Computed values

According to PET-OMAD-S (machine-learned potential), Sc2AuAg (space group #51) has a bulk modulus of 86 GPa.
According to r²SCAN+D3(BJ), Pt3NiTe8 (space group R-3m) has a density of 8.791 g/cm³, a mean distance to the nearest neighbour of 2.627 Å, a lattice constant a of 7.852 Å, a lattice constant c of 17.67 Å and a mean distance from the Te site to its 3 nearest neighbours of 2.657 Å.
At the HSE06+D3 level, CBr3F3Si (space group C2/m) shows a theoretical smallest direct gap of 6.040 eV.
At the r2SCAN level, Sr5PbSe6 (space group #162) shows a density of 4.981 g/cm³, a mean distance to the nearest neighbour of 3.146 Å, a lattice constant a of 7.536 Å, a lattice constant c of 7.586 Å and a mean distance from the Se site to its 6 nearest neighbours of 3.148 Å.
When unstrained CaAgSb (Pnma) is measured, the volume is 24.75 Å³/atom (diffraction). According to r2SCAN, CaAgSb (space group #62) (+0.5% biaxial strain in the (001) plane) has a volume of 25.2 Å³ per atom.
According to MS2, PdTe (palladium monotelluride) (space group #186) (remark: doubtful: it relaxed to a cell whose proportions differ from the given one's by over 8%) has a density of states within about 0.2 eV of the Fermi level of 0.800 states/eV per atom, a mean Fermi velocity of 5.266 10⁵ m/s and an energy relative to the P63/mmc structure of 288.7 meV/atom.
According to PET-OMAD-S (machine-learned potential), Na2AgBiS4 (space group #112) (P-4 order with 67% unlike pairs) has an elastic Debye temperature of 153.9 K.
According to PET-OMAD-S+D3(BJ) (machine-learned potential), SiSSe (space group #14) has a volume of 22.6 Å³ per atom.
According to HSE06@PBE, MgHgBeS3 (space group #156) has a theoretical band gap of 2.05 eV.
According to PBEsol, Cs4IrS4 (space group #12) (remark: not the ground state; doubtful: the gap is so narrow that the bands may be crossed or inverted) has a theoretical band gap of 0.06 eV.
At the PBEsol level, KPtO6I (space group #149) (remark: doubtful) shows an electron effective mass of 1.22 electron masses.
At the PET-MAD-S 1.6+D3(BJ) (machine-learned potential) level, SrLiTeF (space group #129) shows an elastic constant C44 of 32.43 GPa, a Poisson's ratio (Hill average) of 0.235, a longitudinal speed of sound in a polycrystal of 4.230 km/s, a transverse speed of sound in a polycrystal of 2.490 km/s and an elastic Debye temperature of 295.1 K.
According to r²SCAN+rVV10, MnGa2Al6 (space group P-62m) (-1% uniaxial strain along [0001]) has a volume of 15.2 Å³ per atom.
According to r²SCAN+D3(BJ), C10H20MgO12 (space group P-1) has an electron effective mass of 2.08 electron masses.
At the v2-sregTM level, FeCu2Ga (space group Fm-3m) (at 6 GPa) shows a magnetic moment of 0.71 μB per atom.
According to HSE06, Sc3Fe2Au (space group #123) has a density of states within about 0.2 eV of the Fermi level of 0.273 states/eV per atom.